Simulation summary

formula; space group; case; functional; remark; result; experiment
CsCuMgTe3; Cmcm; (100) surface; r2SCAN+rVV10; -; ionization energy 3.8 eV; -
LiAl₅S₈; Pmma; -; r2SCAN; -; volume 18 Å³/atom; -
LiIn₃AlGeSb₃; P1; -; Meep, on r2SCAN with the gap of HSE06; -; "wire-grid extinction ratio at 365 nm 55.2 dB; wire-grid transmittance at 365 nm 58 %"; -
SrZnOS; R3m; -; rev-vdW-DF2; -; net magnetic moment 0.0 μB/atom; -
Tl₂HgS₄; P4̄2m; -; r2SCAN+rVV10; -; formation energy -0.2 eV/atom; -
Cs₂AgTaTe₄; P1̄; -; r2SCAN+rVV10; -; volume 39 Å³/atom; -
BeB₂O₄; P2₁/c; -; r2SCAN; -; "shear modulus 163 GPa; Young's modulus 385 GPa"; -
YBeSi; P6₃/mmc; -; PBEsol; -; "shear modulus 88 GPa; Young's modulus 204 GPa"; -
ZrSnTe₃; Fddd; temperature: 600, bands: hse06, carriers: holes, doping: 19; r2SCAN's bands fitted to HSE06's (with spin-orbit coupling); -; band gap of the bands used, in HSE06 with spin-orbit coupling 0.94 eV; -
Ag₃CuSi₂Te₆; P1; -; derived from AMSET without the carriers' screening of phonons (r2SCAN's bands fitted to HSE06's, with spin-orbit coupling), and from the phonons' Boltzmann equation (r2SCAN+rVV10); -; peak figure of merit with holes at 300 K for the calculated lattice 0.45; -
CdNiPd₂O₆; Cmmm; -; r2SCAN+U; -; formation energy -0.9 eV/atom; -
GeO₂(110); Pbcn; -; r2SCAN; -; surface energy 1.3 J/m2; -
LuWB₄; Cmmm; -; HSE06; -; "density 10.85 g/cm³; energy above competing phases 9 meV/atom"; -
BaRhGeH; P4/nmm; -; r2SCAN; -; "density 6.26 g/cm³; energy above competing phases 5 meV/atom; cohesive energy 4.17 eV/atom; states at Fermi level 0.20 per eV per atom"; -
Ag₂GaAlTe₄; I4̄2m; -; r2SCAN; -; "shear modulus 17 GPa; Young's modulus 45 GPa"; -
Zn2InPSe2; Imm2; temperature: 300; r2SCAN+rVV10; -; lattice thermal conductivity along c at 300 K by the Boltzmann equation in r2SCAN 11.57 W/(m K); -
ScHf₄Ir₃Pt₂Sn₂Bi₂Te; Cm; -; r2SCAN; -; net magnetic moment 0.0 μB/atom; -
SmVO₄; P2₁/c; temperature: 600; r2SCAN+U; -; "lattice thermal conductivity in its best direction at 600 K by the Boltzmann equation in r2SCAN+U 1.65 W/(m K); mean lattice thermal conductivity with one isotope of each element at 600 K by the Boltzmann equation in r2SCAN+U 1.52 W/(m K); share of the heat-carrying phonons' scattering that is by four-phonon collisions at 600 K by the Boltzmann equation in r2SCAN+U 17.0 %; free path beyond which half of the heat is carried at 600 K by the Boltzmann equation in r2SCAN+U 4.2 nm; lattice thermal conductivity along a at 600 K by the Boltzmann equation in r2SCAN+U 1.43 W/(m K); lattice thermal conductivity along b at 600 K by the Boltzmann equation in r2SCAN+U 1.47 W/(m K)"; -
WSeS(112̄8); P6̄m2; -; r2SCAN+rVV10; -; surface energy 1.2 J/m2; -
SiO₂; Pm; -; r2SCAN; -; "hydrostatic piezoelectric coefficient 0.9 pC/N; largest piezoelectric shear coefficient 4.2 pC/N; largest coupling of a shear thickness vibration 1.1 %"; -
Sr2TiO3; Immm; -; r2SCAN; -; "largest atomic moment 0.25 μB; magnetisation 0.00 T; size of the spin polarisation at Fermi level 0.00 %; lead of parallel spins over the best other order -17 meV per magnetic atom"; -
Sr₃Ti₃O₈; Pmmm; -; r2SCAN; the magnetic order is undecided; net magnetic moment 0.0 μB/atom; -
CaSnN2; Pca21; -; AMSET (on r2SCAN's bands); -; "mobility of electrons in the photodiode 175.1 cm²/(V s); mobility of holes in the photodiode 26.4 cm²/(V s)"; -
M'-YTaO4; P2/c; -; HSE06; -; formation energy -3.4 eV/atom; formation enthalpy = -2067 kJ/mol (M' monoclinic, powder, 298 K, oxide melt solution calorimetry with literature oxide enthalpies)
LaGd₄Y₃O₈Te₂F₄; P4mm; -; HSE06; -; volume 17 Å³/atom; -
Ba2Zn2ClF7; P21/m; -; HSE06, on the structure from r2SCAN; -; electronic permittivity in HSE06 2.49; -
SnGeSe4; I-4; -; r2SCAN+rVV10; -; "shear modulus 12 GPa; Young's modulus 30 GPa"; -
Sc2Si2O7; P21/c; -; r2SCAN+rVV10; -; "shear modulus 81 GPa; Young's modulus 210 GPa"; Sc2Si2O7 (beta (type C), C2/m): Young's modulus = 229 GPa (ceramic, 300 K, nanoindentation)
NaBa₃Nd₃Si₆O₂₀; Ama2; -; r2SCAN; -; "shear modulus 44 GPa; Young's modulus 114 GPa"; -
gamma-GaSe; -; -; HSE06+D3; -; "calculated least direct gap 1.81 eV; calculated band gap with spin-orbit coupling 1.71 eV; density 5.21 g/cm³; energy above competing phases -85 meV/atom"; "band gap = 2.0 eV; GaSe (hexagonal): density = 5.03 g/cm³ (300 K)"
Mg₂₄Bi₈N₇; Pm3̄m; -; r2SCAN; -; formation energy -0.6 eV/atom; -
orthorhombic perovskite CdTiO₃; Pnma; -; r2SCANh; -; "calculated least direct gap 3.55 eV; calculated band gap with spin-orbit coupling 3.55 eV; density 6.35 g/cm³"; band gap = 2.8 eV (powder, diffuse reflectance), density = 6.5 g/cm³ (orthorhombic, 298 K)